PBE predicts that TiWO5 (Cc) has a me* of 1.40 m_0.
PBE gives Cu2InGaO4 (P-3m1) (-1.2% biaxial strain in the (0001) plane) a strain along the (0001) plane normal of 0.623 %.
PBE predicts that Hg4Zn4S7Se (P3m1) (-3% uniaxial strain along [0001]) has a lowest optical-branch frequency at the BZ center (negative for an imaginary mode) of 16.62 1/cm.
r2SCAN predicts that Ba2LaTaO6 (R-3) (remark: doubtful: the cell is unstable against strain in DFT) has an elastic stiffness c11 of 165.8 GPa, an elastic stiffness c12 of 154.7 GPa, an elastic stiffness c13 of 92.64 GPa, an elastic stiffness c33 of 179.8 GPa and an elastic stiffness c44 of -2.50 GPa.
PBE gives ScInAl2O6 (R3) a mh* (harmonic average over directions) of 2.140 m_0.
rVV10 predicts that SiSn (Imm2) has a computed bandgap of 0.00 eV.
PBE+D3(BJ) gives SbNbP2I2 (P-6m2) (on the lattice of SbNbP2Br2) a mean nearest-neighbour (NN) spacing of 2.747 Å and an average distance from the I site to its 3 nearest neighbors of 2.788 Å.
optB88-vdW predicts that InGa3Se2S2 (P3m1) has a ΔEf of -0.67 eV/atom.
MACE-MPA-0 (machine-learned potential) predicts that Ag5InBiO6 (P312) has a bulk modulus K of 79 GPa.
PBE predicts that WTiO4 (Cmmm) (+3% uniaxial strain along [100]) has a density of states within about 0.2 eV of the Fermi energy of 0.643 states/eV per atom, an E_strain of 14.19 meV per atom and a uniaxial normal stress (compression negative) of 13.66 GPa.
PBEsol gives rutile TiO2 (+3% biaxial strain in the (001) plane, other dimensions held) (remark: doubtful) a me* of 0.84 m_0. In experiments on unstrained TiO2 (anatase, I41/amd), the electron mass is 1 m_e (single crystal).
r2SCAN gives ScSn2 (Fd-3m) a volume of 25.7 Å^3/atom.
LDA gives ZnO (F-43m) (+3% biaxial strain in the (111) plane) a me* of 0.11 m_0. In experiments on unstrained ZnO (hexagonal (C6v), P63mc), the electron mass is 0.28 m_e (single crystal).
SevenNet-l3i5+D3(BJ) (machine-learned potential) gives Na3LiS4 (P-3m1) (+2.4% biaxial strain in the (0001) plane) an E_strain of 4.701 meV per atom and a direction-averaged in-plane stress σip (positive for tension) of 1.523 GPa.
rVV10 predicts that FeC2N2S2 (P-1) (+1.6% biaxial strain in the (001) plane) has a net magnetic moment μ of 0.00 Bohr magnetons per atom.
PBEsol gives Sn2SSe (C2/m) (on the lattice of Ge2SSe) a mean nearest-neighbour (NN) spacing of 2.697 Å and an average distance from the Sn site to its 6 nearest neighbors of 2.726 Å.
GFN1-xTB (tight binding) gives GeC5Si2 (Cm) a volume of 9.9 Å^3/atom.
PBE predicts that Ti2NiSn (Ama2) (on the lattice of Mn2NiSn) has a mean nearest-neighbour (NN) spacing of 2.518 Å and an average distance from the Ti site to its 12 nearest neighbors of 2.714 Å.
WC gives BaMn4O8 (R-3m) a net magnetic moment μ of 0.77 Bohr magnetons per atom.
LDA gives KLiNb2O6 (R3m) a computed bandgap of 2.07 eV.
PW91 gives BaSb2 (P6/mmm) a computed bandgap of 0.00 eV.
GW (G0W0 from PBE) predicts that h-BN (P6_3/mmc) (+1.5% uniaxial strain along [1-100]) has a computed bandgap of 5.00 eV. In experiments on unstrained BN (hexagonal, P63/mmc), the band gap is 6.0 eV.
r2SCAN predicts that Na3LiNb4O12 (C2) (+0.75% biaxial strain in the (001) plane) has a maximum distance from O to its first-shell neighbors of 2.286 Å and a strain along the (001) plane normal of -0.220 %.
PBE predicts that CrO2 (Pnma) (no spin) has a volume of 10.1 Å^3/atom. When CrO2 (P42/mnm) is measured, the volume is 9.50 Å³/atom (diffraction).
SCAN predicts that InGa3N2Sb2 (Cm) has a computed bandgap of 0.00 eV.
r2SCAN gives Ru2CoPtAl4 (P4/mmm) a ΔEf of -0.81 eV/atom.
LDA predicts that AgAl (Fd-3m) has a density of states within about 0.2 eV of the Fermi energy of 0.459 states/eV per atom and a mean Fermi speed of 8.807 10⁵ m/s.
r2SCAN predicts that K2NiF4-type Ca2SiO4 (I4/mmm) (+2% biaxial strain in the (110) plane, other dimensions held) has a me* of 0.64 m_0.
PBEsol gives FeCo2NiB2 (Fmm2) a density of states within about 0.2 eV of the Fermi energy of 1.018 states/eV per atom, a degree of spin polarisation around EF of -47.63 % and a maximum local spin moment of 1.859 μ_B.
PBE gives TiPtSi2 (Pmn2_1) a lattice constant a of 3.567 Å, a length of lattice vector b of 5.518 Å, a cell parameter along the c axis of 6.308 Å, a calculated density of 7.999 g cm⁻³, a mean nearest-neighbour (NN) spacing of 2.528 Å and a shortest Si nearest-neighbour distance of 2.511 Å.
rVV10 gives 2H-WS2 (P63/mmc) (remark: without LO-TO splitting) a top zone-centre optical mode of 418 1/cm. When it is measured, the highest zone-centre phonon is 438.3 cm⁻¹ (powder, 300 K, infrared reflectance).
PBE gives IrVO3 (R3c) (remark: not the ground state; doubtful: the gap is so narrow that the bands may be inverted) a mh* (harmonic average over directions) of 3.889 m_0.